{"compound": "FeOCl (iron(III) oxychloride)", "space_group": "Pmmn", "experimental value": "volume = 16.47 Å³/atom (diffraction)", "method": "LDA", "volume [A^3/atom]": 13.2}
{"compound": "monoclinic tungsten(IV) oxide", "experimental value": "volume = 11.09 Å³/atom (diffraction)", "method": "revPBE", "volume [A^3/atom]": 11.5}
{"compound": "Na3VB6O13", "space_group": "P212121", "experimental value": "volume = 10.77 Å³/atom (273 K, diffraction)", "method": "BLYP", "remark": "it relaxed far from the starting structure", "volume [A^3/atom]": 11.6}
{"compound": "Ba2TiGe2O8 (barium titanium germanate)", "space_group": "Cmm2", "experimental value": "volume = 15.61 Å³/atom (diffraction)", "method": "HSE06", "volume [A^3/atom]": 15.9}
{"compound": "inverse Heusler Fe2CoSi", "method": "PET-OMATPES (a learned potential that was trained on r²SCAN), at its own relaxed structure and not DFT's", "volume [A^3/atom]": 10.7}
{"compound": "Ca3Al2Si3O12", "space_group": "Ia-3d", "experimental value": "volume = 10.37 Å³/atom (100 K, diffraction)", "method": "vdW-DF2", "volume [A^3/atom]": 11.0}
{"compound": "eta-TiNi3", "experimental value": "volume = 11.67 Å³/atom (diffraction)", "method": "r2SCAN", "volume [A^3/atom]": 11.5}
{"compound": "full-Heusler Co2FeSi", "method": "r²SCAN+D4", "volume [A^3/atom]": 10.9}
{"compound": "Cs2CdGe3S8", "space_group": "P212121", "experimental value": "volume = 28.32 Å³/atom (293 K, diffraction)", "method": "PBE0", "volume [A^3/atom]": 31.4}
{"compound": "CdSb-type zinc monoantimonide", "experimental value": "volume = 24.41 Å³/atom (diffraction)", "method": "r²SCAN+D3", "volume [A^3/atom]": 23.9}
{"compound": "double perovskite Cs2TlAgBr6", "method": "PBE", "volume [A^3/atom]": 36.1}
{"compound": "rhombohedral caesium germanium iodide", "experimental value": "volume = 42.79 Å³/atom (293 K, diffraction)", "method": "rVV10", "volume [A^3/atom]": 43.3}
{"compound": "Li2MoO3(TeO3)", "space_group": "P21/c", "experimental value": "volume = 12.17 Å³/atom (293 K, diffraction)", "method": "optB88-vdW", "volume [A^3/atom]": 12.3}
{"compound": "alpha-beryllium dibromide", "experimental value": "volume = 26.77 Å³/atom (diffraction)", "method": "RPBE", "remark": "it relaxed far from the starting structure", "volume [A^3/atom]": 42.5}
{"compound": "chalcopyrite zinc silicon diphosphide", "space_group": "I-42d", "method": "OFR2", "volume [A^3/atom]": 18.7}
{"compound": "GdAl2", "space_group": "Fd-3m", "method": "AM05", "volume [A^3/atom]": 20.0}
{"compound": "bixbyite yttrium(III) oxide", "experimental value": "volume = 14.91 Å³/atom (diffraction)", "method": "revPBE", "volume [A^3/atom]": 15.4}
{"compound": "Sr-åkermanite (Sr2MgSi2O7)", "space_group": "P-421m", "experimental value": "volume = 13.81 Å³/atom (293 K, diffraction)", "method": "B3LYP", "volume [A^3/atom]": 14.2}
{"compound": "perovskite erbium ferrite", "experimental value": "volume = 11.15 Å³/atom (diffraction)", "method": "PBE+D3", "volume [A^3/atom]": 11.0}
{"compound": "AlB2-type chromium diboride", "space_group": "P6/mmm", "experimental value": "volume = 7.82 Å³/atom (diffraction)", "method": "vdW-DF2", "volume [A^3/atom]": 8.0}
{"compound": "Na2W2O7 (disodium ditungstate)", "space_group": "Cmce", "experimental value": "volume = 14.36 Å³/atom (diffraction)", "method": "LDA", "volume [A^3/atom]": 13.7}
{"compound": "BiCdO2Cl", "space_group": "P21/m", "experimental value": "volume = 18.65 Å³/atom (293 K, diffraction)", "method": "HSE06", "volume [A^3/atom]": 19.6}
{"compound": "Ba3Zr2S7", "space_group": "P42/mnm", "experimental value": "volume = 26.32 Å³/atom (153 K, diffraction)", "method": "B3LYP", "volume [A^3/atom]": 27.8}
{"compound": "half-Heusler ZrNiSn", "space_group": "F-43m", "experimental value": "volume = 19.04 Å³/atom (diffraction)", "method": "vdW-DF2", "volume [A^3/atom]": 20.8}